1. FeF4 (iron(IV) fluoride) (C2/c): r²SCAN+U volume 12.4 Å³/atom
2. beta-cristobalite-type GeO2 (I-42d): HSE06 volume 16.5 Å³/atom; vs expt.: GeO2 (P42/mnm): volume = 9.23 Å³/atom (diffraction)
3. CeV4O12 (P4/nbm): r2SCAN volume 16.0 Å³/atom
4. Al4BeS7 (Cc): r2SCAN volume 20.4 Å³/atom
5. MgGeN2 (magnesium germanium nitride) (Pmc2_1): r2SCAN volume 11.7 Å³/atom
6. ReB2-type manganese diboride (P6_3/mmc): r2SCAN volume 7.7 Å³/atom; vs expt.: MnB2 (P6/mmm): volume = 7.92 Å³/atom (diffraction)
7. Li3Se4 (P1): r²SCAN+rVV10 volume 21.6 Å³/atom
8. B5MoOs4 (P-6m2): r2SCAN volume 10.5 Å³/atom
9. BiTe3Y (Fddd): HSE06 volume 36.6 Å³/atom
10. GaLi5Ni4O12Ti2 (C2): r2SCAN volume 8.7 Å³/atom
11. AlN (P6cc): HSEsol volume 12.7 Å³/atom; vs expt.: AlN (P63mc): volume = 10.43 Å³/atom (diffraction)
12. hexagonal antiperovskite Ba3NSb: r²SCAN+rVV10 volume 32.5 Å³/atom
13. Ba3CdCo2O6 (C2): r²SCAN+U volume 17.7 Å³/atom
14. InNb6Sn (Pm-3): r2SCAN volume 18.7 Å³/atom
15. B2IrTa2 (P4/mbm): r2SCAN volume 11.9 Å³/atom
16. Pt9Sc2Ta (P4/mmm): r2SCAN volume 15.7 Å³/atom